Simulation summary

Formula & Symmetry & Theory & Static ε$_{r}$ & measured \\
\hline
gadolinium scandium oxide & Pnma, #62 & r²SCAN+D4, with HSE06's ε∞ & 25.3 & static permittivity 23.8 (capacitance at room temperature) \\
orthorhombic CuGeO3 & Pmma & r²SCAN+U+rVV10, with HSE06's ε∞ & 7.0 & - \\
Ca$_{3}$Al$_{2}$Si$_{3}$O$_{12}$ & Ia-3d, #230 & DFT-PBEsol & 9.2 & static permittivity 7.6 (grossularite garnet) \\
disodium molybdate & Fd-3m, #227 & r²SCAN0 & 5.9 & static permittivity 4.1 (ceramic, microwave, 13.394 GHz) \\
alpha-stannous selenide & Pnma, #62 & r²SCAN+D4 & 25.8 & static permittivity 45 (orthorhombic, distorted NaCl) \\
MgAl2O4 spinel & Fd-3m & DFT-HSE06 & 7.9 & static permittivity 8.4 (spinel, single crystal, 298 K, at 1 MHz) \\
scheelite strontium tungsten oxide & I4$_{1}$/a, #88 & RPBE & 10.7 & static permittivity 7.9 (ceramic, microwave frequency) \\
brown phase BaNd$_{2}$CuO$_{5}$ & - & PBE+D3 & 23.3 & static permittivity 22.1 (ceramic, microwave frequency) \\
BaTm2ZnO5 & Pnma & DFT-PBEsol & 19.5 & static permittivity 16.1 (at 9.9 GHz) \\
KF & Fm-3m & revPBE & 7.7 & static permittivity 5.5 (NaCl type, infrared reflectivity oscillator fit) \\
cubic perovskite barium metastannate & - & HSE06+D3 & 17.8 & static permittivity 20 (perovskite, ceramic, 293 K, at 1 MHz) \\
PbF2 & Fm-3m & DFT (LDA) & 24.3 & static permittivity 29 (fluorite, single crystal, 298 K) \\